{"formula": "LaO2", "sg": "C2/m, monoclinic", "xc": "optB88-vdW", "volume [Å3/atom]": 15.7}
{"formula": "RbLiZnS2", "sg": "C2/c, monoclinic", "xc": "r²SCAN", "volume [Å3/atom]": 22.3}
{"formula": "MgCd2Zn5Se8", "sg": "P3m1", "xc": "PET-OMat-S+D3(BJ) (machine-learned potential)", "volume [Å3/atom]": 24.5}
{"formula": "CoGaGe", "sg": "F-43m", "xc": "PBEsol", "volume [Å3/atom]": 14.4}
{"formula": "NaLi4NBr2", "sg": "R-3m", "xc": "PBE0-1/3", "volume [Å3/atom]": 16.4}
{"formula": "Ru2PtNi", "sg": "Cmmm, orthorhombic", "case": "+2.4% biaxial strain in the (100) plane", "xc": "HSE03", "volume [Å3/atom]": 13.5}
{"formula": "Sc2SbBi", "sg": "P63/mmc", "xc": "SevenNet-l3i5 (machine-learned potential)", "volume [Å3/atom]": 26.5}
{"formula": "chalcopyrite AgAlSe2", "case": "at 1 GPa", "experiment": "AgAlSe2 (I-42d) at ambient pressure: volume 23.83 Å³/atom (diffraction)", "xc": "PBEsol", "volume [Å3/atom]": 23.7}